Calculated properties

BaAs2N (C2/m) by HSE06 (remark: doubtful) -> calculated band gap 0.34 eV
InAl3Se4 (P63mc), at 4.5 GPa by revTPSS -> calculated band gap 0.77 eV
vacancy-ordered double perovskite cesium hafnium bromide (Fm-3m), started as Fm-3m by r2SCAN+D3(BJ) -> calculated band gap 3.64 eV
zirconium triselenide (ZrSe3) (P21/m) by HISS -> calculated band gap 1.39 eV; vs expt.: optical gap 1.1 eV (for indirect transitions, at room temperature, from a Tauc plot of absorption, on a single crystal)